Task: estimate the HISS result for tetragonal PdAu3Zn4 in #123.
Answer: DOS within ~0.2 eV of EF 0.216 states/eV per atom

Task: estimate the PBEsol result for WC-type niobium mononitride in #187 (at 7.5 GPa).
Answer: volume per atom 10.4 Å³ per atom
As measured, NbN (P-6m2) at ambient pressure has a volume of 10.44 Å³/atom (diffraction).

Task: estimate the HISS result for monoclinic NiC2N2SeS in #8 (-1.5% uniaxial strain along [010]).
Answer: theoretical electronic band gap 2.92 eV

Q: What does PBEsol give for orthorhombic Mn4GaAl in #65 (-3.6% biaxial strain in the (001) plane)?
A: The volume per atom is 10.7 Å³ per atom.